DFT results

TiPd7Cu4 (P-3m1) was studied in DFT (r2SCAN), where its lattice constant a equals 4.285 Å, its lattice constant c equals 10.48 Å, its density equals 10.43 g/cm³, its mean distance to the nearest neighbour equals 2.532 Å and its shortest distance between two atoms equals 2.480 Å.
Within r2SCAN+rVV10, FeWO4Cl (P4/nmm) (remark: not the ground state) is found to have a lattice constant a of 6.671 Å, a lattice constant c of 5.261 Å, a density of 4.811 g/cm³, a mean distance to the nearest neighbour of 1.862 Å and a mean spacing of the layers of 5.261 Å. Experiment gives it a = 6.677, c = 5.27 Å (diffraction).
Pb substituting for Al (8-fold site) in MnIr2Al3 (P4/mmm) (1 in 12) was studied in DFT (r2SCAN), where its lattice constant a equals 2.921 Å, its lattice constant c equals 9.900 Å, its mean distance from the doped site to its 8 nearest neighbours equals 2.718 Å and its change in volume per atom equals 4.037 %.
Within DFT (r2SCAN), Y3Sc5N8 (Cm) is found to have a lattice constant a of 21.57 Å, a lattice constant b of 3.291 Å and a lattice constant c of 5.704 Å.